Calculated properties

chalcopyrite CuGaS2 (space group I-42d) by r2SCAN -> mean electron effective mass 0.17 m_e; vs lab value: electron mass = 0.13 m_e (phase-shift-difference)
VRu2Ga (space group P42/mmc, tetragonal) by MS0 (remark: doubtful) -> density of states within about 0.4 eV of the Fermi level 0.310 states/eV per atom
Ba3Ta2O3S4 (space group P63, hexagonal) by BEEF-vdW (remark: doubtful: it includes the strain energy of another functional's geometry) -> formation energy -2.26 eV/atom
SnO (space group Pca21), +1.5% uniaxial strain along [100] by rev-vdW-DF2 -> volume 19.8 Å³/atom; vs lab value: unstrained SnO (P4/nmm): volume = 17.48 Å³/atom (diffraction)